{"compound": "Ni", "space_group": "R-3m, #166", "method": "PBEsol", "average volume per atom [Å³ per atom]": 10.4, "experiment": "Ni (Fm-3m): volume 10.94 Å³/atom (293 K, diffraction)"}
{"compound": "AgLuBaS3", "space_group": "Cmcm, #63", "system": "+0.5% biaxial strain in the (001) plane", "method": "MACE-MPA-0+D3(BJ) (machine-learned potential)", "average volume per atom [Å³ per atom]": 23.0}
{"compound": "Ti5B6", "space_group": "Cmmm, #65", "method": "PBEsol", "average volume per atom [Å³ per atom]": 9.8}
{"compound": "Al7Ti", "space_group": "Fm-3m, #225", "system": "-1% biaxial strain in the (001) plane", "method": "PBEsol", "average volume per atom [Å³ per atom]": 15.8}
{"compound": "Pd4RuFe3Sc8", "space_group": "I4/mmm, #139", "system": "at 6 GPa", "method": "PBEsol", "average volume per atom [Å³ per atom]": 15.4}
{"compound": "GaAlCu3NiHf2", "space_group": "P3m1, #156", "system": "at 7.5 GPa", "method": "r2SCAN", "average volume per atom [Å³ per atom]": 14.0}
{"compound": "pyrochlore Zr2Lu2O7", "method": "r2SCAN", "average volume per atom [Å³ per atom]": 12.8}
{"compound": "MnCl2", "space_group": "P4/nbm, #125", "method": "PBEsol", "average volume per atom [Å³ per atom]": 20.4}
{"compound": "Mg3Cd3S2Se4", "space_group": "P3m1, #156", "method": "PBEsol", "average volume per atom [Å³ per atom]": 26.0}
{"compound": "LiNa2SbSe4", "space_group": "I-4, #82", "method": "HSE06", "average volume per atom [Å³ per atom]": 28.0}
{"compound": "SbNO", "space_group": "I212121", "system": "-4.5% uniaxial strain along [001]", "method": "r2SCAN", "average volume per atom [Å³ per atom]": 19.7}
{"compound": "CuLuTe2", "space_group": "R-3m", "method": "PBEsol", "average volume per atom [Å³ per atom]": 24.6}